Computed values

Within r2SCAN, ZnHgMgO₃ (P3m1, no. 156) (remark: without LO-TO splitting) is found to have a highest phonon wavenumber at q = 0 (without LO–TO splitting) of 598 cm-1.

YPdGaO4 (I4mm) was studied in MACE-MPA-0 (machine-learned potential) (remark: without LO-TO splitting), where its highest phonon wavenumber at q = 0 (without LO–TO splitting) equals 588 cm-1.

Within SevenNet-l3i5+D3(BJ) (machine-learned potential), HgPb₂I₆ (P3m1, no. 156) is found to have a softest optical mode frequency at q = 0 (negative if unstable) of 10.09 cm-1.

Within PBEsol, CuAl7 (C2/m) (at 3 GPa) is found to have a cell volume per atom of 15.0 Å3/atom.

Within PET-OMat-S (machine-learned potential), Be₂Mg₂TeSe₃ (R3m, no. 160) is found to have an E_f of -0.77 eV/atom.

h-BN (P6₃/mmc, no. 194) was studied in r2SCAN+rVV10, where its computed bandgap energy equals 4.11 eV. Experimentally, it has a band gap of 6.08 eV (hexagonal layered, two-photon excitation spectroscopy).

C15 Au₂Na (-1.5% (001) biaxial strain) was studied in PBEsol, where its cell volume per atom equals 19.9 Å3/atom. Measurements on unstrained Au2Na (Fd-3m) find a volume of 20.16 Å³/atom (diffraction).

MnP-type PtGe (+0.75% (001) biaxial strain) was studied in rSCAN, where its DOS near EF (about ±0.2 eV) equals 0.225 states/eV per atom.

TaTiBa₂O₆ (P4/mmm, no. 123) was studied in MACE-MPA-0 (machine-learned potential) (remark: without LO-TO splitting), where its highest phonon wavenumber at q = 0 (without LO–TO splitting) equals 485 cm-1.

cubic double perovskite GaSr₂SbO₆ (+1% (110) biaxial strain) was studied in RPBE, where its cell volume per atom equals 13.5 Å3/atom.

Within PBEsol, Ni9Al2Ge (P4/mmm) (+0.75% biaxial strain in the (100) plane) is found to have a cell volume per atom of 11.0 Å3/atom.

anatase HfO2 (I41/amd) (+1% biaxial strain in the (001) plane, other dimensions held) was studied in GW (G0W0@PBEsol), where its computed minimum direct band gap equals 6.631 eV. When unstrained HfO2 (monoclinic, P21/c) is measured, the smallest direct gap is 5.61 eV (powder, 300 K, diffuse reflectance).